DFT results

## CsAgF3 in Pm-3m
r2SCAN results
volume: 17.3 A^3/atom
lab value: CsAgF3 (I4/mcm): volume 17.94 Å³/atom (diffraction)

## SiN in Cmc2_1, orthorhombic
the RPA on formation and cohesion (on PBEsol's orbitals) results
formation energy in the random phase approximation: -0.87 eV/atom
E_coh (RPA): 5.45 eV/atom

## aphthitalite (K3Na(SO4)2)
r2SCAN results
enthalpy of formation: -2.03 eV/atom

## P in I-43d, cubic
r²SCAN+rVV10 results
calculated band gap: 0.00 eV
lab value: P (black phosphorus (orthorhombic), Cmce): band gap 0.33 eV (4.4 K, scanning tunneling spectroscopy)

## KNa2VO4 in Ama2, orthorhombic
HSE06 results
calculated band gap: 5.50 eV

## SrAg2Si2 in I4/mmm, tetragonal
r2SCAN results
density: 5.91 g cm⁻³
formation energy ΔE_cp relative to the most competing phases: 9 meV per atom
E_coh per atom: 3.68 eV/atom
D(E_F): 0.28 per eV per atom
lab value: density 5.94 g/cm³ (ThCr2Si2 type, X-ray density, X-ray diffraction)

## AgBi2S3Cl in P2_1/m, monoclinic
PBE results
volume: 24.1 A^3/atom
lab value: volume 23.39 Å³/atom (diffraction)

## NbCuSn in P63/mmc, no spin
r2SCAN results
volume: 17.0 A^3/atom

## TiCoAs in Pnma, orthorhombic
PBE results
volume: 13.6 A^3/atom

## NaCo2(PO4)2 in P1, triclinic
r2SCAN results
maximum local magnetic moment: 2.78 μ_B
volume magnetization μ_0M: 0.00 T
lowest energy among non-FM spin configurations, referenced to FM: -4 meV per magnetic atom

## ZrMnPO in P4/nmm
r²SCAN+rVV10 results
magnetic moment: 0.00 μB/atom

## YHS in P63/mmc
HSEsol results
calculated minimum vertical gap between the valence and conduction bands: 2.70 eV
density: 4.62 g cm⁻³
formation energy ΔE_cp relative to the most competing phases: 13 meV per atom

## URhPtGaSi in P4/nmm, tetragonal
r2SCAN results
maximum local magnetic moment: 2.53 μ_B
volume magnetization μ_0M: 0.00 T
abs(P(E_F)): 0.0 %
lowest energy among non-FM spin configurations, referenced to FM: -20 meV per magnetic atom

## NaMo2O4 in P2/m, monoclinic
r²SCAN+U results
density: 4.90 g cm⁻³
formation energy ΔE_cp relative to the most competing phases: 99 meV per atom

## CsPbBr3 in Cmcm, orthorhombic
HSEsol results
volume: 39.6 A^3/atom
lab value: CsPbBr3 (Pnma): volume 39.66 Å³/atom (293 K, diffraction)

## LuFeNi4 in F-43m, cubic
r2SCAN results
density: 9.95 g cm⁻³
formation energy ΔE_cp relative to the most competing phases: 92 meV per atom
E_coh per atom: 4.79 eV/atom
D(E_F): 0.92 per eV per atom

## Cs2AgInBr6 in P4/mmm, tetragonal
HSEsol results
volume: 33.0 A^3/atom

## Tl3ErBr6 in C2
r²SCAN+rVV10 results
remark: 4f moments left out
magnetic moment: 0.00 μB/atom

## Na2FeIO6 in P2_1/c, monoclinic
r²SCAN+U results
magnetic moment: 0.00 μB/atom

## Y2MgNi3Sb3 in P3m1
r2SCAN results
density: 6.74 g cm⁻³
formation energy ΔE_cp relative to the most competing phases: 34 meV per atom
E_coh per atom: 4.28 eV/atom
D(E_F): 0.29 per eV per atom

## Rb3LaBi2 in Ibam, orthorhombic
r²SCAN+rVV10 results
enthalpy of formation: -0.68 eV/atom

## Ba2SnI6 in P-3m1, trigonal
HSE06 results
calculated band gap: 2.09 eV

## Rb4I3Br in Pm-3m, cubic
r²SCAN+rVV10 results
calculated band gap: 4.48 eV

## CeIrPtB2 in Fdd2, orthorhombic
PBE results
maximum local magnetic moment: 0.65 μ_B
volume magnetization μ_0M: 0.11 T
abs(P(E_F)): 18 %
lowest energy among non-FM spin configurations, referenced to FM: 0.0 meV per magnetic atom

## AgHgGaSe3 in C2221
r2SCAN results
calculated band gap: 0.98 eV

## FeOsO4 in P2/c, monoclinic
a test of r²SCAN+U's magnetic order (no splitting calculated) results
average altermagnetic spin splitting (HSE06): 0.000 eV

## Li2NdSn in Fm-3m, cubic
r2SCAN results
density: 5.58 g cm⁻³
formation energy ΔE_cp relative to the most competing phases: 50 meV per atom
D(E_F): 0.31 per eV per atom

## ScBeC2 in P4/nmm
r2SCAN results
magnetic moment: 0.00 μB/atom

## Eu2O2H in R3m, rhombohedral
PBE results
calculated band gap: 0.00 eV

## GaAlTe3 in Cc, monoclinic
r²SCAN+rVV10 results
magnetic moment: 0.00 μB/atom

## La2CoReO6 in P2_1/c, monoclinic
r2SCAN results
calculated minimum vertical gap between the valence and conduction bands: 0.81 eV

## Sr2CO4 in Pnma, orthorhombic
r2SCAN results
magnetic moment: 0.00 μB/atom